Computed values

r2SCAN run on CdZn4S5 in P3m1, (10-10)-oriented surface finished: surface energy = 0.45 J/m²
HSE06 run on TeSe4 in Cc finished: assured density-of-states mass of the holes in HSE06 = 2.45 mₑ, mean hole mass within the layers in HSE06 = 0.585 mₑ
r²SCAN+rVV10 run on ScNi4In in F-43m finished: bulk modulus = 170 GPa
r2SCAN run on SrMnPF in P4/nmm finished: density = 4.37 g/cm³, energy above competing phases = -48 meV/atom, cohesive energy = 4.58 eV/atom
r²SCAN+rVV10 run on RbHoBr4 in C2/c finished: volume = 43.9 Å³ per atom
r²SCAN+rVV10 run on Ti4MoTe4 in I4/m finished: plasmonic quality −ε1/ε2 at 633 nm = 0.00, reflectance at 633 nm = 47 %, mean ε2 of the transitions between bands from 800 to 2500 nm = 18.2, mean absorption of a small sphere in water from 700 to 1350 nm = 4.2 μm² per μm³, mean absorption of a small sphere in water from 400 to 700 nm = 14.4 μm² per μm³
r²SCAN+rVV10 run on Li2BeI4 in Pnma finished: shear modulus = 11 GPa, Young's modulus = 29 GPa
PBEsol run on chalcopyrite CuGaS2, temperature: 300 finished: lattice thermal conductivity along c at 300 K by the Boltzmann equation in PBEsol = 15.53 W/(m K); vs experimental value: thermal conductivity = 9.3 W/(m K) (295 K)
r²SCAN+rVV10 run on In2Se in P-3m1 finished: magnetic moment = 0.00 μB per atom
HSE06 run on CuGeON in Pmc2_1 finished: calculated least direct gap = 2.89 eV, density = 5.12 g/cm³, energy above competing phases = 67 meV/atom
r2SCAN run on Ta5Si3N in P6_3/mcm, (0001)-oriented surface finished: surface energy = 2.40 J/m²
perturbation theory (r²SCAN) run on CuGa3As2Te2 in C2, temperature: 600, bands: hse06, carriers: electrons, doping: 19 finished: electronic permittivity, as AMSET was given it = 12.9
DD-RSH-CAM run on tetragonal SiS2 in I-42d finished: calculated excess of the least direct gap over the band gap by DD-RSH-CAM = 0.14 eV
r2SCAN run on AlSiAs in R3m finished: bulk modulus = 80 GPa
r²SCAN+rVV10 run on Hg4Te3S in Pmn2_1 finished: formation energy = -0.16 eV per atom
r2SCAN run on cubic double perovskite Ba2YIrO6 finished: volume = 14.6 Å³ per atom
r2SCAN run on A15 Mo3Si in Pm-3n finished: mean ε2 of the transitions between bands from 800 to 2500 nm = 39.2, mean absorption of a small sphere in water from 700 to 1350 nm = 4.3 μm² per μm³, mean absorption of a small sphere in water from 400 to 700 nm = 8.6 μm² per μm³
r2SCAN run on Sc4ZnAl3 in Im-3m, (321) surface finished: surface energy = 1.55 J/m²
r2SCAN run on YTi2O5 in Pmmn finished: largest atomic moment = 0.27 μB, magnetisation = 0.00 T, lead of parallel spins over the best other order = -9 meV per magnetic atom
r²SCAN, from the optical spectrum run on YZrN in P-6m2 finished: plasma energy of the free electrons = 2.32 eV
Boltzmann equation in r²SCAN+rVV10 run on LaBi2O4Cl in P4/mmm finished: share of the lattice thermal conductivity that is tunnelling between modes at 300 K by the Boltzmann equation in r2SCAN = 3.57 %, ratio of the lattice thermal conductivity in r2SCAN with dispersion forces at 300 K in the best direction to that in the worst = 6.32, lattice thermal conductivity in r2SCAN with dispersion forces at 300 K in the worst direction = 1.38 W/(m K), mean width of the phonons, as a share of their frequency, in r2SCAN with dispersion forces at 300 K = 2.9 %, mean lattice thermal conductivity at 300 K by the Boltzmann equation in r2SCAN = 6.28 W/(m K)
Meep, on r²SCAN run on Hf3ZrO in P-1, gap: HSE06 finished: mask's difference in best focus between two pitches = 7.9 nm, contrast of the mask's dense lines = 94.8 %
r2SCAN run on α-Al4SiC4, (20-21)-oriented surface (remark: may be polar) finished: surface energy = 2.07 J/m²
r²SCAN+U run on CuTi2O2(PO4)2 in P2_1/c (remark: with a line 94% as strong at 670 cm⁻¹) finished: strongest infrared line = 1047 cm⁻¹